Simulation summary

We ran r2SCAN on rhombohedral Ge$_5$Se$_2$Te$_3$ (R-3m) (at 1 GPa) and found that its V/N is 24 A^3/atom.
When tetragonal SnPbSi$_2$Ge$_4$ (I-4) (+2% biaxial strain in the (001) plane, other dimensions held) is calculated with PET-OMat-S (machine-learned potential), the energy difference ΔE with respect to the unstrained lattice is 7.763 meV per atom and the average of the two in-plane principal stresses (tension taken as positive) is 2.256 GPa.
When ZrTaNb2N4 (P3m1) is calculated with PET-MAD-S 1.6 (machine-learned potential), the formation energy is -1.4 eV/atom.
We ran TPSS on trigonal Hf$_2$NbCN$_2$ (P-3m1) (remark: doubtful: it includes the strain energy of another functional's geometry) and found that its formation energy is -1.4 eV/atom.
We ran PBEsol on a two-dimensional (2D) nanosheet of WMoO$_6$ (-1% uniaxial strain in its plane, at right angles to a shortest lattice vector) (remark: doubtful) and found that its E$_{vac}$ − E$_{CBM}$ is 7.7 eV.
We ran PBE on monoclinic In$_2$GaAlAs$_4$ (Cm) (+4.5% shear strain between [100] and [010]) and found that its average nearest-neighbor distance is 2.530 Å, its shortest In nearest-neighbour distance is 2.643 Å and its largest In–ligand distance in the first coordination shell is 2.679 Å.
We ran PBE on CdBe4S4Te (R3m) and found that its V/N is 18 A^3/atom.
When ScBiO3 (Cm) is calculated with r2SCAN (remark: doubtful: it includes the strain energy of another functional's geometry), the formation energy is -2.5 eV/atom.
When Nb3V3Fe2 (R3m) is calculated with vdW-DF-cx, the density of states within about 0.2 eV of the Fermi energy is 0.807 states/eV per atom.
When trigonal Al$_2$AsSb (P3m1) is calculated with PET-MAD-S 1.6 (machine-learned potential), the arithmetic mean of the Voigt and Reuss shear moduli is 32.12 GPa, the E$_{VRH}$ is 81.49 GPa, the elastic stiffness c11 is 103.3 GPa, the elastic stiffness c12 is 39.85 GPa, the elastic stiffness c13 is 28.72 GPa and the elastic stiffness c33 is 127.1 GPa.
We ran GLLB-SC on orthorhombic AgGaSeS (I2$_1$2$_1$2$_1$) (-3% biaxial strain in the (001) plane, other dimensions held) and found that its calculated min. direct gap is 1.998 eV. Experiment gives AgGaSeS (alloy, I-42d) a band gap of 2.33 eV (nanostructure, UV-vis absorption edge extrapolation).
When trigonal HgZn$_2$S$_3$ (P3m1) is calculated with r2SCAN, the a is 3.908 Å, the unit-cell parameter c is 19.59 Å, the crystallographic density D$_x$ is 5.480 g/cm³, the average nearest-neighbor distance is 2.377 Å, the shortest S nearest-neighbour distance is 2.317 Å and the largest S–ligand distance in the first coordination shell is 2.530 Å.
We ran r2SCAN+D3(BJ) on chalcopyrite AgInTe$_2$ and found that its V/N is 33 A^3/atom. In experiments on AgInTe2 (I-42d), the volume is 33.02 Å³/atom (diffraction).
We ran PBE on orthorhombic NbWO$_4$ (Cmmm) (+2.4% biaxial strain in the (001) plane) and found that its a is 7.206 Å, its unit-cell parameter b is 7.271 Å, its unit-cell parameter c is 2.754 Å, its crystallographic density D$_x$ is 7.843 g/cm³, its average nearest-neighbor distance is 2.041 Å and its shortest W nearest-neighbour distance is 2.006 Å.
When tetragonal Ba$_3$Hf$_3$Al$_2$C$_2$ (P-4m2) is calculated with r2SCAN+rVV10, the calculated band-gap energy is 0.0 eV.
When orthorhombic Ru$_5$Pt$_3$ (Pmm2) (-2% uniaxial strain along [100]) is calculated with PBE, the density of states within about 0.2 eV of the Fermi energy is 1.206 states/eV per atom, the energy difference ΔE with respect to the unstrained lattice is 6.982 meV per atom and the uniaxial stress σ (positive in tension) is -7.987 GPa.
When ScInSi2O7 (C2) is calculated with SevenNet-l3i5 (machine-learned potential) (remark: without LO-TO splitting), the highest optical phonon frequency at Γ is 1102 cm^-1.
When orthorhombic HfZr (Cmmm) is calculated with PET-OMat-S (machine-learned potential), the V/N is 23 A^3/atom.
When orthorhombic Gd$_3$RuRh$_4$ (Cmcm) is calculated with PBE+U, the net magnetic moment μ is 2.6 μ_B/atom.
We ran rev-vdW-DF2 on Ag2HfMoF12 (Cmmm) and found that its V/N is 16 A^3/atom.
When Sr2TiSnO6 (Fm-3m) (at 6 GPa) is calculated with WC, the V/N is 12 A^3/atom.
When tetragonal Ta$_3$W$_2$Ru$_5$ (P4/mmm) is calculated with revTPSS, the calculated band-gap energy is 0.0 eV.
We ran PBEsol on NaCl-type CsF and found that its calculated min. direct gap is 5.640 eV.
We ran MS2 on MoTi$_{2}$CN$_{2}$ (P3m1) and found that its V/N is 10 A^3/atom.
We ran SevenNet-l3i5 (machine-learned potential) on tetragonal Sn$_2$FeNbO$_6$ (P4/mmm) (remark: without LO-TO splitting) and found that its highest optical phonon frequency at Γ is 691 cm^-1.
We ran PBE on trigonal Ba$_2$CrMnO$_6$ (P-3m1) (+2% biaxial strain in the (0001) plane) and found that its net magnetic moment μ is 0.4 μ_B/atom.
When orthorhombic Fe$_2$PdZn (Pmm2) is calculated with PBE, the largest single-site spin moment (m$_{max}$) is 2.610 Bohr magnetons.
We ran rev-vdW-DF2 on monoclinic Sn$_3$PtSe$_8$ (C2/m) (+0.5% biaxial strain in the (001) plane) and found that its largest Pt–ligand distance in the first coordination shell is 2.539 Å and its strain along the (001) plane normal is -0.236 %.
We ran LDA on MgZnO2 (R-3m) and found that its bulk modulus B$_0$ is 187 GPa.
When Mo4Se7Te (Pm) (+3% biaxial strain in the (001) plane) is calculated with SevenNet-0+D3(BJ) (machine-learned potential), the energy difference ΔE with respect to the unstrained lattice is 21.79 meV per atom and the average of the two in-plane principal stresses (tension taken as positive) is 5.439 GPa.
When monoclinic PtIrGeSi (Pm) is calculated with PBE, the V/N is 16 A^3/atom.
We ran HSE06 on half-Heusler TiPtGe (F-43m) (+1.6% biaxial strain in the (001) plane) and found that its calculated min. direct gap is 2.520 eV.